Calculated properties

Formula	Symmetry	System	Theory	Remark	Result	observed
CdCa6Sr	P4/mmm	ε_biax = +1.6% in the (001) plane, all other strains zero	GGA-PBEsol	-	mean NN distance 3.608 Å; minimum distance from Cd to its nearest neighbors 3.491 Å; distance from cadmium to the furthest atom in its first coordination sphere 3.491 Å	-
ZnCdSiO4	Imma	-	GGA-PBEsol	-	V/N 11 Å^3/atom	-
Ni3PtSi4	Pm	ε_biax = +1.5% in the (001) plane, all other strains zero	SevenNet-l3i5 (machine-learned potential)	-	elastic strain energy 6.510 meV atom⁻¹; ⟨σ∥⟩ (tension positive) 5.165 GPa	-
Li8S3O	Pm-3m	-	PBEsol+D3(BJ)	-	electron band mass 0.51 m0	-
cotunnite-type barium hydride	-	under uniaxial strain of +2.4% in the [100] direction	CHGNet 0.3.0+D3(BJ) (machine-learned potential)	-	V/N 18 Å^3/atom	unstrained BaH2 (Pnma): volume = 18.54 Å³/atom (diffraction)
cubic cadmium fluoride	-	under uniaxial strain of -3% in the [110] direction	PBEsol+SOC	doubtful	reciprocal of the direction-averaged inverse hole effective mass 2.864 m0	-
Ni4Y3Ge4	Immm	-	GGA-PBE	-	magnetic moment 0.0 μB per atom	-
Al3NPAs	P3m1	(0001)-plane biaxial strain: -1%	MACE-MPA-0 (machine-learned potential)	-	V/N 18 Å^3/atom	-
ordered Hf0.5Zr0.5S2	P2/m	(100)-plane biaxial strain: +2%	GW (G0W0@PBE)	-	calculated band-gap energy 1.7 eV	-
diindium pentatelluride	I4/m	-	GGA-PBEsol	doubtful	low-frequency dielectric constant 25	-
WMoTe4	P-6m2	at 4 GPa	HSE06@PBE	-	calculated Eg (direct) 1.358 eV	-
molybdenum diselenide	-	atomically thin sheet	LDA	-	calculated Eg (direct) 1.586 eV	-
HfGe2SiO8	C2	-	GGA-PBE	-	formation energy -2.2 eV per atom	-
TaHf2S5Se	Cm	(001)-plane biaxial strain: -1.5%	PBE+D3(BJ)	-	distance from tantalum to the furthest atom in its first coordination sphere 2.590 Å; perpendicular strain ε⊥ along the (001) normal 0.576 %	-
manganese telluride	P63/mmc	external pressure of 2 GPa	GGA-PBEsol	-	magnetic moment 0.0 μB per atom	-
hafnium disulfide	-	atomically thin sheet	GGA-PBE	-	valence band maximum below the vacuum level 6.4 eV	-
CdMgSSe	Pmm2	-	PET-MAD-S 1.6 (machine-learned potential)	-	Hill-averaged shear modulus GH 17.83 GPa; Young's modulus (Voigt–Reuss–Hill average) 48.13 GPa; ν_VRH 0.350; polycrystalline P-wave velocity 4.388 km s⁻¹; shear sound speed (polycrystalline) 2.109 km s⁻¹; elastic-constant Debye temperature TD 239.3 K	-
ordered WS1.5Se0.5	Pmc21	-	HSE	-	calculated band-gap energy 1.4 eV	-
GaNaK2P2	Ibam	under uniaxial strain of -1.5% in the [010] direction	revPBE	-	electron band mass 0.19 m0	-
In3GaSe4	Cmmm	-	WC	-	density of electronic states g(E) within roughly 0.2 eV on either side of the Fermi level 0.378 states/eV per atom	-
barium iron niobate	P4/mmm	(001)-plane biaxial strain: +3%	LDA+U	not the ground state	V/N 14 Å^3/atom	-
PbInTi6	P-6m2	-	LDA	-	formation energy -0.2 eV per atom	-
MoTiC2	R-3m	external pressure of 9 GPa	CHGNet 0.3.0 (machine-learned potential)	-	V/N 10 Å^3/atom	-
IrRu3	P-3m1	(11-20)-plane biaxial strain: +2%	r²SCAN	-	V/N 14 Å^3/atom	-